Computed values

* Y4MnOSe6 (space group P63mc): r²SCAN and PBEsol+U low-frequency dielectric constant 24.0
* Ca2V3O8 (space group P63): r²SCAN+U and HSE06 low-frequency dielectric constant 39.4
* orthorhombic MgScO(BO3) (space group Pmc21, orthorhombic): r2SCAN low-frequency dielectric constant 11.8
* CsFe2Se3 (space group Cmcm): r²SCAN+rVV10 and HSE06 low-frequency dielectric constant 8.4
* monoclinic BaMn(AsO4)2 (space group C2/m, monoclinic): r²SCAN+U and HSE06 low-frequency dielectric constant 11.3
* Ga3AlP4 (space group P-43m): r2SCAN low-frequency dielectric constant 10.9
* monoclinic Ca2ZnBiAs (space group P21/m, monoclinic): r²SCAN and r²SCAN+rVV10 low-frequency dielectric constant 18.8
* KBiSe2 (space group R-3m): r²SCAN and r²SCAN+rVV10 low-frequency dielectric constant 35.3
* alpha-Ca2P2O7: r2SCAN low-frequency dielectric constant 8.3 [observed: static permittivity 7.8 (α, ceramic, microwave frequency)]
* triclinic Cu2Mg7O9 (space group P-1, triclinic): r²SCAN and HSE06 low-frequency dielectric constant 12.0
* monoclinic LaMoO4F (space group C2/m, monoclinic): r2SCAN low-frequency dielectric constant 8.3
* Cd2OS (space group Cm): r2SCAN low-frequency dielectric constant 11.3
* α-Mg3Bi2 (space group P-3m1): r²SCAN and r²SCAN+rVV10 low-frequency dielectric constant 29.5
* orthorhombic AgZnCo2F8 (space group Cmmm, orthorhombic): r²SCAN+U and HSE06 low-frequency dielectric constant 7.0
* triclinic BaCu2SiSe3S (space group P1, triclinic): r²SCAN and r²SCAN+rVV10 low-frequency dielectric constant 13.5
* Ca3MgO4 (space group Cmmm): r2SCAN low-frequency dielectric constant 17.7 [observed: Ca3MgO4 (alloy, Fm-3m): static permittivity 10 (film, 15 nm, capacitance-voltage)]
* hexagonal K6CdTe4 (space group P63mc, hexagonal): r²SCAN and r²SCAN+rVV10 low-frequency dielectric constant 7.1
* MgNiO3 (space group R-3): r²SCAN+U low-frequency dielectric constant 11.0
* Ca2Mn2Si4O11(OH)4·2H2O (space group C2): r²SCAN+U and HSE06 low-frequency dielectric constant 7.2
* rhombohedral CoCrO3 (space group R-3, rhombohedral): r²SCAN+U and HSE06 low-frequency dielectric constant 9.7
* type-I clathrate Si (space group Pm-3n, cubic): r2SCAN low-frequency dielectric constant 9.6 [observed: Si (phase not stated): static permittivity 12.1 (4.2 K, 10 MHz to 1 GHz)]
* monoclinic YVF5 (space group C2/c, monoclinic): r²SCAN+U and HSE06 low-frequency dielectric constant 5.9
* SrZrSe3 (space group Pnma): r²SCAN and r²SCAN+rVV10 low-frequency dielectric constant 26.4
* C8H22Al2F2N2O8P2 (space group P-1): r²SCAN and r²SCAN+rVV10 low-frequency dielectric constant 3.9
* AgAuCl4 (space group C2/c): r²SCAN and r²SCAN+rVV10 low-frequency dielectric constant 6.7
* triclinic YZr4O9 (space group P1, triclinic): r²SCAN and PBEsol+U low-frequency dielectric constant 26.0
* tetragonal BaVSi2O7 (space group I4/m, tetragonal): r²SCAN+U and HSE06 low-frequency dielectric constant 10.8
* rhombohedral La2CoMnO6 (space group R-3, rhombohedral): PBEsol+U low-frequency dielectric constant 30.0 [observed: La2CoMnO6 (monoclinic ordered double perovskite, P21/c): static permittivity 15.84 (ceramic, 300 K, infrared reflectivity fit)]
* tetragonal Zn2MnWN4 (space group I-42m, tetragonal): r²SCAN and HSE06 low-frequency dielectric constant 12.3
* orthorhombic K2CuVS4 (space group Fddd, orthorhombic): r²SCAN and r²SCAN+rVV10 low-frequency dielectric constant 7.6
* trigonal Mn2TiO6 (space group P-31m, trigonal): r²SCAN+U and HSE06 low-frequency dielectric constant 43.6
* monoclinic Hg2CdS3 (space group Cc, monoclinic): r²SCAN and r²SCAN+rVV10 low-frequency dielectric constant 17.0